crystal & symmetry & theory & volume [Å³ per atom] & observed \\
\hline
Cl6CsCuLa & C2 & r2SCAN+rVV10 & 32.8 & - \\
B4O7V & Cmcm & r2SCAN+U & 7.7 & - \\
Pd5Pt5Y2 & Pmmm & r2SCAN meta-GGA & 17.9 & - \\
La2GeS5 & Pbam & r2SCAN meta-GGA & 21.9 & La2GeS5 (P21/c): volume 23.47 Å³/atom (diffraction) \\
FeGeK2O4 & I-4 & r2SCAN+U & 15.2 & - \\
SrGaWO5 & C2/c & r2SCAN+U & 13.6 & - \\
Ga3In3Mg4 & I-43d & r2SCAN meta-GGA & 21.9 & - \\
CsEuF3 & Pm-3m & r2SCAN meta-GGA & 21.8 & - \\